First-principles data

We ran HSE06 with spin-orbit coupling where it matters on trigonal PbS₂ (P-3m1) and found that its conduction-band effective mass is 0.33 m₀. When the (310) cubic PaTlO₃ surface (Pm-3m) is calculated with DFT-r2SCAN, the γ_surf is 0.90 J m-2. When the (031) surface of Y2BiTe4 (Imma) is calculated with r²SCAN+rVV10, the workfunction is 4.50 eV. When triclinic Sc₄Ca₂O₇ (P-1) is calculated with r²SCAN, for the best-conducting or the mean polarisation, the lowest plasmon energy (best-conducting or mean polarization) is 2.18 eV. We ran r²SCAN+rVV10 on cubic ordered Hg₀.₂₅Zn₀.₇₅Se (P-43m) and found that its average volume per atom is 23.9 A^3/atom. We ran DFT-r2SCAN on MgBeSi2N4 (Pmn21) and found that its theoretical density is 3.22 g cm⁻³, its E_hull (compound itself excluded from the hull) is 64 meV per atom and its cohesive energy is 5.57 eV per atom. We ran r²SCAN+U+rVV10 on rhombohedral VCr₃O₆ (R32) and found that its maximum on-site magnetic moment is 2.40 μB, its Js is 0.00 T and its FM stabilisation energy against the most favourable competing order is -38 meV per magnetic atom. We ran DFT-r2SCAN on cubic Ru₂Ca₂O₇ (Fd-3m) and found that its G is 95 GPa and its E is 240 GPa. When rhombohedral Sr₂LiAs (R3m) is calculated with r²SCAN+rVV10, the theoretical density is 3.28 g cm⁻³, the E_hull (compound itself excluded from the hull) is 44 meV per atom, the cohesive energy is 3.01 eV per atom and the DOS at EF is 0.03 per eV per atom. We ran HSE06+D3 on trigonal NiCl₂ (P-3m1) and found that its maximum on-site magnetic moment is 1.67 μB, its Js is 0.00 T and its FM stabilisation energy against the most favourable competing order is -1 meV per magnetic atom. Measurements on NiCl2 (R-3m) find an ordered moment of 2.11 μB (for Ni). We ran r²SCAN+U on double perovskite MoNiBa₂O₆ and found that its calculated band gap is 2.76 eV. We ran DFT-r2SCAN on cubic AlRu₂Si (Fm-3m) and found that its formation energy is -0.76 eV per atom.